{"formula": "Pb2WO5", "sg": "No. 9", "xc": "r²SCAN with spin-orbit coupling", "valley splitting at the valence band maximum (r2SCAN) [meV]": 2}
{"formula": "bismuth thioiodide (BiSI)", "sg": "No. 62", "xc": "HSE06+D3", "computed band gap [eV]": 2.43, "observed": "band gap = 1.63 eV (band-edge photoluminescence peak at room temperature)"}
{"formula": "wolframite-type ScTaO4", "sg": "P2/c", "xc": "PBEsol", "ρ_calc [g cm⁻³]": 6.95}
{"formula": "D0a TaNi3", "xc": "r2SCAN", "ρ_calc [g cm⁻³]": 12.36, "E_hull (compound itself excluded from the hull) [meV per atom]": -68, "atomisation energy per atom [eV atom⁻¹]": 5.82, "electronic density of states at the Fermi level N(E_F) [per eV per atom]": 0.59}
{"formula": "LiRhBeAl", "sg": "No. 216", "xc": "anisotropic Eliashberg theory in PBEsol", "superconducting transition temperature from anisotropic Eliashberg theory [K]": 1.4}
{"formula": "Tl2SnSb2Se6", "sg": "No. 147", "xc": "HSE06", "computed minimum direct band gap [eV]": 1.33}
{"formula": "LuPd2Zn3", "sg": "No. 191", "xc": "PBE", "ρ_calc [g cm⁻³]": 9.47, "E_hull (compound itself excluded from the hull) [meV per atom]": -26, "atomisation energy per atom [eV atom⁻¹]": 3.09, "electronic density of states at the Fermi level N(E_F) [per eV per atom]": 0.53}
{"formula": "3R-molybdenum sulfoselenide", "sg": "No. 160", "xc": "HSE06", "computed band gap [eV]": 1.40, "observed": "MoSeS (Janus 1H monolayer, P3m1): optical gap = 1.75 eV (monolayer, 77 K, photoluminescence)"}
{"formula": "Pd2Te4Se3", "sg": "P31m", "xc": "LDA", "E_form [eV atom⁻¹]": -0.23}
{"formula": "KCu3Se2", "sg": "No. 164", "xc": "HSE06", "computed band gap [eV]": 2.06}
{"formula": "LiAlS4", "sg": "No. 14", "xc": "r2SCAN", "E_form [eV atom⁻¹]": -0.87}
{"formula": "ThRu2P2", "sg": "I4/mmm", "xc": "r2SCAN", "cell volume per atom [Å^3/atom]": 17.0}
{"formula": "NaCdSb", "sg": "No. 216", "case": "temperature: 300, mass of: Na, mass: 6.9", "xc": "Boltzmann equation in r²SCAN, with Na's mass set to 6.9", "r2SCAN Boltzmann-transport lattice thermal conductivity κ_lat at 300 K, averaged over x, y and z, with the mass of one element artificially changed [W m-1 K-1]": 2.13, "largest eigenvalue of κ_lat (r2SCAN, phonon BTE, T = 300 K, one element's mass altered) [W m-1 K-1]": 2.13, "lowest directional κ_L at 300 K (r2SCAN, phonon BTE, mass of one element altered) [W m-1 K-1]": 2.13, "ratio of κ_ph along the most conductive direction to that along the least conductive at 300 K with one element assigned a different mass (Boltzmann transport, r²SCAN meta-GGA)": 1.00, "κ_lat (avg., isotopically pure, 300 K, r2SCAN-BTE, mass of one element modified) [W m-1 K-1]": 2.14, "r²SCAN BTE mode-averaged phonon linewidth normalized by frequency at 300 K with mass substitution on one element [%]": 2.2}
{"formula": "Ti4MoB2", "sg": "No. 65", "xc": "r2SCAN", "net magnetization [μB/atom]": 0.00}
{"formula": "Ti3AlH", "sg": "Pm-3m", "xc": "r2SCAN", "bulk resistivity at room temperature [μΩ-cm]": 74.6}
{"formula": "copper diphosphide (CuP2)", "sg": "No. 14", "xc": "Boltzmann equation in r²SCAN", "r2SCAN coherence fraction κ_C/(κ_P + κ_C) at 300 K [%]": 6, "orientation-averaged phonon thermal conductivity at 300 K from r²SCAN Boltzmann transport calculations [W m-1 K-1]": 2.90, "ratio of largest to smallest principal lattice thermal conductivity at 300 K from the phonon Boltzmann equation at the r²SCAN level": 1.29, "lowest directional κ_L at 300 K (r2SCAN, phonon BTE) [W m-1 K-1]": 2.59, "mean fractional phonon linewidth ⟨Γ/ω⟩ at T = 300 K from r²SCAN [%]": 3.2, "observed": "thermal conductivity = 3.57 W/(m K) (single crystal, along a, 300 K, less the electrons' part, steady-state comparative method)"}